Computed values

- KPF6 (R-3, rhombohedral): r2SCAN (remark: without LO-TO splitting) top optical phonon 805 cm⁻¹
- SrSnO3 (Imma), +2.25% shear strain between [001] and [100]: r2SCAN (remark: without LO-TO splitting) top optical phonon 765 cm⁻¹
- BeHgMnSe3 (Imm2, orthorhombic): PET-OMat-S (machine-learned potential) (remark: not the ground state; without LO-TO splitting) top optical phonon 463 cm⁻¹
- WO3 (Pm-3m), +3.6% biaxial strain in the (111) plane, other dimensions held: HSE06 (remark: without LO-TO splitting) top optical phonon 513 cm⁻¹
- Ca2ZrSnN4 (P2/m, monoclinic), under 2 GPa: MACE-MPA-0 (machine-learned potential) (remark: without LO-TO splitting) top optical phonon 573 cm⁻¹
- Al2S3 (Pbcn, orthorhombic), constrained to the Ga2S3 lattice: r2SCAN (remark: without LO-TO splitting) top optical phonon 411 cm⁻¹
- alpha-ThSi2-type LaSi2 (I41/amd, tetragonal): HSE06 (remark: without LO-TO splitting) top optical phonon 453 cm⁻¹
- InNbO4 (P21212, orthorhombic): PBEsol (remark: without LO-TO splitting) top optical phonon 792 cm⁻¹ [experimental value: InNbO4 (P2/c): highest zone-centre phonon 817 cm⁻¹ (powder, Raman spectroscopy)]